{"formula": "trigonal ordered W0.25Mo0.75N", "sg": "P-3m1, no. 164", "case": "-1.5% [0001] uniaxial strain", "xc": "PET-MAD-S 1.6 (machine-learned potential)", "average volume per atom [Å^3/atom]": 9.9}
{"formula": "In6P5As", "sg": "C222", "case": "-1.2% biaxial strain in the (001) plane", "xc": "GGA-PBEsol", "average volume per atom [Å^3/atom]": 25.6}
{"formula": "cubic NaAg3Li4S4", "sg": "P-43m, no. 215", "xc": "DFT-LDA", "average volume per atom [Å^3/atom]": 17.2}
{"formula": "tetragonal PbTiO3", "sg": "P4mm, no. 99", "xc": "vdW-DF-C09", "average volume per atom [Å^3/atom]": 12.3, "measured": "volume = 12.66 Å³/atom (90 K, diffraction)"}
{"formula": "trigonal Hf2CuAl", "sg": "P3m1, no. 156", "xc": "SevenNet-0 (machine-learned potential)", "average volume per atom [Å^3/atom]": 18.5}
{"formula": "Hg2SeTe", "sg": "P3m1", "xc": "GGA-PBEsol", "formation energy [eV atom⁻¹]": -0.15}
{"formula": "tetragonal SiO2", "sg": "I4_1/amd, no. 141", "xc": "GGA-PBEsol", "formation energy [eV atom⁻¹]": -2.74, "measured": "SiO2 (quartz, P3121): formation enthalpy = -217.5 kcal/mol (298 K)"}
{"formula": "ZnSnO3", "sg": "C2/m", "case": "+1.6% biaxial strain in the (100) plane", "xc": "GGA-PBE", "average volume per atom [Å^3/atom]": 13.0}
{"formula": "orthorhombic Sr4BiSb", "sg": "Cmcm, no. 63", "xc": "GGA-PBEsol", "average volume per atom [Å^3/atom]": 37.1}
{"formula": "Na3TlF6", "sg": "Fm-3m", "xc": "SCAN", "remark": "doubtful", "hole effective mass (harmonic mean over directions) [m_e]": 8.282}
{"formula": "hexagonal HfZr3AlN3", "sg": "P-6m2, no. 187", "xc": "r²SCAN", "formation energy [eV atom⁻¹]": -1.63}
{"formula": "Ge3Si3N8", "sg": "C2", "case": "-1.5% biaxial strain in the (001) plane", "xc": "MACE-MPA-0 (machine-learned potential)", "elastic strain energy [meV/atom]": 6.977, "mean in-plane stress σ∥ (positive = tensile) [GPa]": -7.100}